compound	symmetry	case	functional	remark	result	measured
Pt2ZnB	Imma	-	PET-MAD-S 1.6 (machine-learned potential)	-	shear modulus (Hill average) 23.02 GPa; Young's modulus (Hill average) 63.58 GPa; highest zone-centre vibration of the computed cell 672.4 cm⁻¹; Poisson's ratio (Hill average) 0.381; longitudinal speed of sound in a polycrystal 2.967 km/s; transverse speed of sound in a polycrystal 1.302 km/s	-
Pt$_3$Pd$_3$Ag$_3$In$_2$Ga	Cmm2, no. 35	-	r²SCAN	without LO-TO splitting	highest zone-center phonon 197 cm-1	-
SnGe$_2$SiSe$_8$	P$\bar{4}$, no. 81	-	GGA-PBEsol	-	formation energy -0.3 eV/atom	-
4Hb-tantalum disulfide	P6$_3$/mmc, no. 194	-	MS-B86bl	-	density of states within about 0.4 eV of the Fermi level 0.511 states/eV per atom	-
Ca$_2$MgCdO$_4$ (calcium magnesium cadmium oxide)	Cmmm, no. 65	-	r²SCAN	-	formation energy -2.6 eV/atom	-
Zr$_3$S$_4$Te$_2$	P$\bar{3}$m1, no. 164	-	LDA	-	lowest optical phonon at the zone centre (negative if imaginary) 22.25 cm⁻¹	-
KHCl$_2$	I4/mcm, no. 140	in the KHBr$_2$ lattice	r²SCAN	without LO-TO splitting	highest zone-center phonon 849 cm-1	-
Ti3Fe	Immm	-	r²SCAN	-	density of states within about 0.2 eV of the Fermi level 0.969 states/eV per atom; mean Fermi velocity 2.396 10⁵ m/s	-
CuCdAlTe3	Cm	-	GGA-PBEsol	doubtful	mean electronic relative permittivity 10.16; long-wavelength refractive index (mean over directions) 3.188	-
KYRuH6	F-43m	-	r²SCAN	-	lowest optical phonon at the zone centre (negative if imaginary) 117.2 cm⁻¹; mean electronic relative permittivity 4.798; long-wavelength refractive index (mean over directions) 2.190; birefringence (extraordinary less ordinary index) 0.000	-
InGa$_3$P$_3$Sb	R3m, no. 160	in the InAl$_3$P$_3$Sb lattice	HISS	-	calculated smallest direct gap 0.685 eV	-
L12 TaCo3	Pm-3m	+1.5% biaxial strain in the (001) plane	PET-MAD-S 1.6 (machine-learned potential)	-	volume 12 Å³/atom	unstrained TaCo3 (Pm-3m): volume 12.36 Å³/atom (diffraction)
In$_3$AsS$_3$	Cm, no. 8	ε_[001] = +3%, uniaxial	GGA-PBEsol	-	volume 28 Å³/atom	-
Sr$_2$IrRuFe$_2$Si$_4$	C222, no. 21	-	HSE06	-	volume 18 Å³/atom	-
Ru-Pt-Li compound RuPt$_2$Li	P4/mmm, no. 123	in the RuPt$_2$Au lattice	LDA	-	density of states within about 0.2 eV of the Fermi level 0.916 states/eV per atom; mean Fermi velocity 3.951 10⁵ m/s	-
KPN2	Fd-3m	-	HSE06	-	calculated smallest direct gap 3.921 eV	-